DFT results

According to DFT (PBEsol), BaSrBiBr (R-3m) has a volume of 40.6 Å³ per atom.

At the hybrid DFT (HSE06) level, ordered Mg0.5Hg0.5Se (I-42d) (+2% [001] uniaxial strain) shows a volume of 27.9 Å³ per atom.

According to DFT (r2SCAN), ordered Ga0.25Al0.75N (Amm2) (-1% [100] uniaxial strain) has a volume of 10.6 Å³ per atom.

At the AM05 level, Ba2Sr2Bi2O (I4/mmm) shows a volume of 34.4 Å³ per atom.

At the PET-MAD-S 1.6 (machine-learned potential) level, Rb3In2I5 (C2/m) shows a volume of 47.0 Å³ per atom.

At the MACE-MPA-0 (machine-learned potential) level, AgAl2Se3I (Cm) shows a volume of 28.6 Å³ per atom.

At the DFT (r2SCAN) level, Sc3Se2S2 (C2/m) (+1% (001) biaxial strain) shows a volume of 21.6 Å³ per atom.

At the DFT (r2SCAN) level, InCuOS (R-3m) shows a volume of 14.6 Å³ per atom.

At the DFT (r2SCAN) level, ordered MoAs0.25P1.75 (P3m1) shows a volume of 16.7 Å³ per atom.

At the DFT (r2SCAN) level, In3GaP3As (Amm2) (+1% biaxial strain in the (001) plane) shows a volume of 25.2 Å³ per atom.

According to WC, Ti3Sn (Pm-3m) (+1.6% (001) biaxial strain) has a volume of 17.4 Å³ per atom.

At the vdW-DF-cx level, HgGa2SeTe3 (P1) shows a volume of 30.7 Å³ per atom.

According to optB88-vdW, Ti2WC2 (R3m) has a volume of 11.7 Å³ per atom.

According to hybrid DFT (HSE06), LaOF (P4/nmm) has a volume of 14.2 Å³ per atom. Measurements on it find a volume of 16.32 Å³/atom (diffraction).

According to mBEEF, CsScCdBr6 (P312) has a volume of 39.6 Å³ per atom.

At the AM05 level, CsTlIn2Cl4 (P2/m) shows a volume of 35.1 Å³ per atom.

According to HISS, Ca4Cd (P-1) has a volume of 38.6 Å³ per atom.

According to r2SCAN+rVV10, cubic perovskite barium tin oxide has a volume of 14.0 Å³ per atom. Experiment gives it a volume of 13.87 Å³/atom (diffraction).

According to vdW-DF2, Nb4Ni (Fmmm) (pressure: 12 GPa) has a volume of 16.6 Å³ per atom.

According to DFT-LDA, Mg6GaSn (Amm2) has a volume of 21.5 Å³ per atom.

At the hybrid DFT (HSE06) level, MgAu2S4 (I41/a) shows a volume of 19.3 Å³ per atom.

At the r2SCAN+D3(BJ) level, Lu2In2GaN5 (R-3m) shows a volume of 12.1 Å³ per atom.

At the hybrid DFT (HSE06) level, ordered In0.8Ga0.2Sb (Imm2) shows a volume of 33.8 Å³ per atom.

At the DFT (r2SCAN) level, α-PbO2-type stannic oxide shows a volume of 11.9 Å³ per atom. When SnO2 (P42/mnm) is measured, the volume is 11.92 Å³/atom (diffraction).

According to hybrid DFT (HSE06), lead metaniobate (PbNb2O6) (C2/m) (+1.5% (001) biaxial strain) has a volume of 15.1 Å³ per atom. Measurements on unstrained PbNb2O6 (R3m) find a volume of 13.62 Å³/atom (diffraction).

According to MS-PBEl, Ta3NbCr8 (P-4m2) has a volume of 13.5 Å³ per atom.

According to PET-MAD-S 1.6 (machine-learned potential), ordered Sn0.5Si0.125Ge0.375 (Cm) has a volume of 28.6 Å³ per atom.

At the DFT (r2SCAN) level, B2 CoHf (Pm-3m) shows a volume of 15.9 Å³ per atom. Measurements on CoHf (Pm-3m) find a volume of 15.84 Å³/atom (diffraction).

According to DFT (r2SCAN), magnesium germanium nitride (MgGeN2) (I-42d) (-1.2% (110) biaxial strain) has a volume of 11.5 Å³ per atom.

At the optB88-vdW level, TeBr3 (Cm) shows a volume of 34.8 Å³ per atom.

According to BEEF-vdW, 1T-niobium ditelluride (pressure: 0.5 GPa) has a volume of 27.8 Å³ per atom. Experiment gives NbTe2 (C2/m) at ambient pressure a volume of 26.20 Å³/atom (diffraction).

According to DFT (PBEsol), Hg3BiClI2 (Pm) has a volume of 36.3 Å³ per atom.